Calculated properties

trigonal PtSn3Ta2 [P-3m1] by r²SCAN => formation energy -0.20 eV/atom
Cu3ScO6 [P-3m1] by r²SCAN => formation energy -1.32 eV/atom
tetragonal CoMn [P4/nmm] by r²SCAN => formation energy -0.13 eV/atom
cubic Ag2AlPd [F-43m] by r²SCAN => formation energy -0.26 eV/atom
trigonal CuPtSe2 [P3m1] by r²SCAN+rVV10 => formation energy -0.07 eV/atom
rhombohedral IrMnNiSnV4 [R3m] by r²SCAN => formation energy -0.23 eV/atom
ZrTiVO6 [Pca21] by r²SCAN+U => formation energy -3.18 eV/atom
cubic Pd3Zr [Pm-3m] by r²SCAN => formation energy -0.82 eV/atom; vs measured: Pd3Zr (P63/mmc): formation enthalpy = -338 kJ/mol, or -0.875 eV per atom
K2O [P42/mnm] by r²SCAN => formation energy -1.09 eV/atom; vs measured: K2O (anti-fluorite, Fm-3m): formation enthalpy = -86.4 kcal/mol, or -1.25 eV/atom (298 K)
monoclinic Mn2O7W [C2/c] by r²SCAN+U+rVV10 => formation energy -1.92 eV/atom
triclinic MnO7RuS [P-1] by r²SCAN+U+rVV10 => formation energy -1.45 eV/atom
Cu2TiO3(SeO3) [P-1] by r²SCAN+rVV10 => formation energy -1.54 eV/atom
orthorhombic Al3NTe3 [Imm2] by r²SCAN+rVV10 => formation energy -0.74 eV/atom
hexagonal Hg2La [P63/mmc] by r²SCAN => formation energy -0.44 eV/atom
CdOI2 [P-3] by r²SCAN+rVV10 => formation energy -0.63 eV/atom
monoclinic BiMnO3 [P21/m] by r²SCAN+U => formation energy -1.70 eV/atom
monoclinic CO5SbTi [C2/m] by r²SCAN+U+rVV10 => formation energy -2.02 eV/atom
monoclinic La2Mg3N4 [C2/m] by r²SCAN => formation energy -0.99 eV/atom
MgNb2V2O8 [P21212] by r²SCAN+U => formation energy -2.73 eV/atom
monoclinic K5Mo4Nb4O24Sr3 [C2] by GGA-PBEsol => formation energy -2.53 eV/atom
triclinic Au2O3SSe3 [P1] by r²SCAN+rVV10 => formation energy -0.56 eV/atom
orthorhombic Cd4CuNi3Zn4 [Amm2] by r²SCAN+rVV10 => formation energy -0.07 eV/atom
cubic IrSbSc [F-43m] by r²SCAN => formation energy -0.97 eV/atom
tetragonal FeO [P42/mmc] by r²SCANh => formation energy -1.45 eV/atom; vs measured: FeO (NaCl type, Fm-3m): formation enthalpy = -266 kJ/mol
double perovskite Ba2GdO6Ru by r²SCAN => formation energy -2.71 eV/atom
tetragonal Al2GeS [I-42d] by HSEsol => formation energy -0.48 eV/atom
tetragonal Ba2Fe3O7 [I-4] by r²SCAN => formation energy -2.09 eV/atom
triclinic MoS4Sb [P-1] by r²SCAN+rVV10 => formation energy -0.58 eV/atom
Ba2GaO3 [P1] by r²SCAN => formation energy -2.47 eV/atom
NiFe2B2N2Se2S [Pc] by r²SCAN => formation energy -0.76 eV/atom
monoclinic CuS4V2 [Cm] by r²SCAN => formation energy -0.93 eV/atom
tetragonal Cr6Pt [I4/mmm] by r²SCAN => formation energy -0.04 eV/atom